DFT results

AlB2N3 (P3m1), at 2 GPa by rev-vdW-DF2 → change in volume -7.607 %
MgZnSSe (P3m1), uniaxial [0001] strain of -0.8% by GGA-PBEsol → volume 22.4 Å³/atom
CeBC (I4mm) by GGA-PBEsol → density 5.939 g/cm³, mean distance to the nearest neighbour 1.764 Å, lattice constant a 3.759 Å, lattice constant c 6.447 Å, mean distance from the Ce site to its 10 nearest neighbours 2.704 Å
iron phosphorus trisulfide (C2/m) by rev-vdW-DF2 (remark: not the ground state) → shortest distance from S to its first shell of neighbours 2.034 Å, longest distance from S to its first shell of neighbours 2.065 Å
Zn4Ta2O9 (P-3c1), (0001) biaxial strain, ε = -0.5% by DFT-LDA → volume 10.5 Å³/atom
InGa6As7 (R3m), external pressure of 8 GPa by MACE-MPA-0 (machine-learned potential) → volume 22.1 Å³/atom
Ti2Nb3CrN6 (P3m1) by GGA-PBEsol → volume 9.8 Å³/atom
CdMn3Te4 (P-3m1), external pressure of 1.5 GPa by optB86b-vdW → net moment 0.60 μB/atom
La2Mn3AuSi4 (P-4m2) by r²SCAN → net moment 0.77 μB/atom
ScY2AlO6 (R3) by DFT-LDA → calculated band gap 4.44 eV
ordered Zr0.25Ti0.75Si (Pm), external pressure of 2 GPa by DFT-LDA → density of states within about 0.2 eV of the Fermi level 0.293 states/eV per atom
Li4Hf2SiGeO10 (P-4m2) by GGA-PBE → mean electron mass 0.72 m_e
LaBiLu2O6 (P-3m1) by SevenNet-0 (machine-learned potential) → shear modulus (Hill average) 53.16 GPa, Young's modulus (Hill average) 141.2 GPa, elastic constant C11 219.0 GPa, elastic constant C12 125.4 GPa, elastic constant C13 89.55 GPa, elastic constant C33 191.4 GPa
ordered Ta0.5Nb0.5P (Imm2), uniaxial [010] strain of -0.5% by GGA-PBEsol → lowest optical phonon at the zone centre (negative if imaginary) 162.8 cm⁻¹
CuMn7C2 (P4/mmm) by GGA-PBE (remark: doubtful: it includes the strain energy of another functional's geometry) → energy of formation 0.16 eV/atom
SnSi2O6 (C222) by r²SCAN → mean electron mass 0.62 m_e
PtAg6CuAl8 (Pmmm) by GGA-PBEsol → density of states within about 0.4 eV of the Fermi level 0.338 states/eV per atom
ordered Sr0.5Ba0.5F2 (P4/mmm) by r²SCAN+D3(BJ) (remark: doubtful: it includes the strain energy of another functional's geometry) → energy of formation -4.20 eV/atom
ordered AlP0.25As0.75 (Cm) by GGA-PBE → mean distance from the Al site to its 4 nearest neighbours 2.458 Å
Zr3TaC4 (Pm-3m) by PET-OMat-S (machine-learned potential) → energy of formation -0.86 eV/atom
NbWCN (P3m1) by rSCAN → volume 10.8 Å³/atom
SnPtSe4 (P-3m1), uniaxial [11-20] strain of +0.5% by PBE+D3(BJ) → lattice constant a 3.813 Å, lattice constant c 10.71 Å, density 7.731 g/cm³, mean distance to the nearest neighbour 2.630 Å, shortest distance from Se to its first shell of neighbours 2.534 Å, longest distance from Se to its first shell of neighbours 2.729 Å
Cs2RbAsBr6 (Fm-3m), (001) biaxial strain, ε = +1% by GGA-PBEsol → mean electron mass 0.46 m_e
SnGe5 (Imm2) by GGA-PBE → density of states within about 0.2 eV of the Fermi level 0.030 states/eV per atom
AuSbTe2 (P3m1) by GGA-PBEsol → density of states within about 0.2 eV of the Fermi level 0.339 states/eV per atom
Ge3Pb5C5Sn3 (P3m1) by rSCAN (remark: doubtful: it includes the strain energy of another functional's geometry) → energy of formation 0.95 eV/atom
BaCaZrTiO6 (F-43m) by r²SCAN → mean electron mass 0.66 m_e
fcc copper, external pressure of 5 GPa by PET-MAD-S 1.6 (machine-learned potential) → volume 11.1 Å³/atom; vs experiment: Cu (Fm-3m) at ambient pressure: volume = 11.50 Å³/atom (diffraction)
Ge3C (P21/m) by GGA-PBEsol → energy of formation 0.82 eV/atom
titanium dioxide (P42/nmc) by SevenNet-l3i5 (machine-learned potential) (remark: doubtful: the cell is unstable against strain in DFT) → elastic constant C11 213.5 GPa, elastic constant C12 334.0 GPa, elastic constant C13 68.68 GPa, elastic constant C33 136.5 GPa, elastic constant C44 -150.0 GPa
Zr3Si2 (P4/mbm) by PET-OMat-S (machine-learned potential) → energy of formation -0.89 eV/atom; vs experiment: formation enthalpy = -385 kJ/mol (298 K)
SnGe (P63mc) by LDA+SOC (remark: doubtful: it includes the strain energy of another functional's geometry) → energy of formation 0.04 eV/atom